We ran r2SCAN on Hf8Al2C3N3 (space group No. 164) and found that its density of states N(E) averaged over approximately E_F ± 0.4 eV is 0.313 states/eV per atom.
When Ru2CoNiSi8 (space group No. 10) is calculated with PBEsol, the density of states N(E) averaged over approximately E_F ± 0.4 eV is 0.384 states/eV per atom.
When FePO4 (Pnma) is measured, the ordered moment is 4.15 μB (for Fe, at 2 K, by neutron diffraction, on a powder). When FePO4-II (spins ferromagnetic) is calculated with LDA, the density of states N(E) averaged over approximately E_F ± 0.4 eV is 0.361 states/eV per atom, the spin polarisation near the Fermi level is -11.26 % and the maximum local spin moment is 3.676 μ_B.
When Ba2CoS2Br2 (space group No. 139) (spins alternating (101) planes) is calculated with PBE, the density of states N(E) averaged over approximately E_F ± 0.4 eV is 0.479 states/eV per atom, the maximum local spin moment is 1.972 μ_B and the E − E(FM start) is -10.02 meV per Co atom.
When Ti3Mo3Al2C4 (space group No. 156) (at 10 GPa) is calculated with PBE, the density of states N(E) averaged over approximately E_F ± 0.4 eV is 0.404 states/eV per atom.
When Ta5VN6 (space group No. 174) (+1% uniaxial strain along [1-100]) is calculated with rSCAN, the density of states N(E) averaged over approximately E_F ± 0.4 eV is 0.157 states/eV per atom.
We ran rSCAN on Ca2TaO4 (space group No. 64) (on the lattice of Ca2RuO4) and found that its density of states N(E) averaged over approximately E_F ± 0.4 eV is 0.317 states/eV per atom.
When CrMn2GaN (space group No. 131) is calculated with LDA, the density of states N(E) averaged over approximately E_F ± 0.4 eV is 1.041 states/eV per atom, the spin polarisation near the Fermi level is 4.12 %, the maximum local spin moment is 0.911 μ_B and the energy relative to the ordered Pmm2 structure is 1.021 meV atom⁻¹.